DFT results

[BEEF-vdW] CsSnH (space group P21/m, no. 11): calculated smallest direct gap = 0.625 eV
[revM06] Li3LaSb2 (space group P-3m1, no. 164): calculated smallest direct gap = 2.291 eV
[GGA-PBEsol] ordered Si0.5Ge0.5S2 (space group I-4, no. 82), -3% isotropic strain within the (100) plane: calculated smallest direct gap = 2.454 eV
[HSE06 hybrid DFT] Sr2ScIn3O8 (space group R-3m, no. 166): calculated smallest direct gap = 3.554 eV
[HSE06+D3] N (space group P63/mmc), +2% biaxial strain in the (0001) plane, other dimensions held: calculated smallest direct gap = 9.411 eV [expt.: N2 (Pa-3): optical gap 8.5 eV (film, 6 K, VUV absorption)]
[HSEsol] LiLuPdGe (space group F-43m, no. 216): calculated smallest direct gap = 1.134 eV, hole mass (harmonic mean over directions) = 0.188 m_e
[HSE06+D3(BJ)] TiPt2S5Se (space group P3m1), +2% biaxial strain in the (0001) plane, other dimensions held: calculated smallest direct gap = 0.983 eV
[optB86b-vdW] Nb2O5 (space group Pnma): calculated smallest direct gap = 3.081 eV [expt.: Nb2O5 (orthorhombic, Pbam): band gap 3.5 eV]
[GGA-PBEsol] Y3ScO6 (space group R3, no. 146), +0.8% [0001] uniaxial strain: calculated smallest direct gap = 4.705 eV
[HSE06 hybrid DFT] scheelite-type lead tungstate: calculated smallest direct gap = 4.636 eV [expt.: band gap 3.9 eV (scheelite)]
[HSE06 hybrid DFT] Zn2AsN3 (space group Cmc21, no. 36): calculated smallest direct gap = 3.145 eV
[rVV10] carbon disulfide (space group P42/mnm, no. 136): calculated smallest direct gap = 2.658 eV
[DFT-LDA] SiBi4Te7 (space group P-3m1, no. 164): calculated smallest direct gap = 0.462 eV
[evGW0@r²SCAN] Ba2SBr2 (space group R-3m, no. 166): calculated smallest direct gap = 5.611 eV
[HSE06+D3] C4H10N4S2 (space group P-1, no. 2), 4 GPa: calculated smallest direct gap = 4.585 eV
[TM] Sn2S3Se (space group P-1), -3.6% biaxial strain in the (001) plane: calculated smallest direct gap = 0.677 eV
[RS-DDH] Ag2ZrCl6 (space group R-3, no. 148): calculated smallest direct gap = 4.691 eV
[DD-r²SCANH] Sr2ZrTiO6 (space group P4/mmm, no. 123), keeping the Ba2ZrTiO6 lattice: calculated smallest direct gap = 4.063 eV, median energy of the optical transitions = 9.155 eV
[HSE06 hybrid DFT] Zn6S3Se2Te (space group R3m, no. 160), +3% [0001]/[1-100] shear strain: calculated smallest direct gap = 1.253 eV, energy relative to the unstrained cell = 1.617 meV/atom, shear stress = 0.766 GPa
[GGA-PBEsol] CaCuSbTe3 (space group P21/m): calculated smallest direct gap = 0.616 eV
[HSE06+D3(BJ)] ordered In0.75Ga0.25S (space group Cm, no. 8): calculated smallest direct gap = 1.751 eV
[RS-DDH] C8H6N2O2S4 (space group P-1, no. 2): calculated smallest direct gap = 2.486 eV
[HISS] Sn3HfSSe7 (space group Cm, no. 8), uniaxial strain ∥ [010]: +1%, transverse dimensions constant: calculated smallest direct gap = 1.195 eV
[HSE06 hybrid DFT] BaCa2ScO4F (space group I4/mcm, no. 140): calculated smallest direct gap = 5.701 eV
[HSE06+D3(BJ)] AsAt3 (space group R-3): calculated smallest direct gap = 2.057 eV, hole mass (harmonic mean over directions) = 0.628 m_e
[HSE06+D3] C6H2F4O2 (space group P21/c, no. 14), 1.5 GPa: calculated smallest direct gap = 4.351 eV
[evGW0@r²SCAN] YMoN3 (space group Ama2, no. 40): calculated smallest direct gap = 2.466 eV, median energy of the optical transitions = 6.280 eV
[evGW@r²SCAN] W3MoO12 (space group I4mm): calculated smallest direct gap = 1.483 eV
[rMS-RPBEl] C4H5F3O3 (space group P-1, no. 2), 3 GPa: calculated smallest direct gap = 5.414 eV
[RS-DDH] Rb2TlPO4 (space group Imm2): calculated smallest direct gap = 6.394 eV, median energy of the optical transitions = 12.88 eV
[GLLB-SC] K2BaSnI6 (space group R3, no. 146), 1 GPa: calculated smallest direct gap = 4.589 eV
[HSEsol] thallium gallium telluride (space group I4/mcm, no. 140): calculated smallest direct gap = 0.650 eV